First-principles data

K2RbBiI6 (space group Fm-3m) by PET-MAD-S 1.6 (machine-learned potential) -> volume 53.7 Å³/atom
rock salt indium monotelluride by PBE+D3(BJ) -> volume 29.5 Å³/atom [lab value: volume 29.22 Å³/atom (diffraction)]
Ba2HfTiO6 (space group Pmm2) by PET-MAD-S 1.6 (machine-learned potential) -> volume 13.8 Å³/atom
Al5PAs4 (space group I-4) by GGA-PBEsol -> volume 22.4 Å³/atom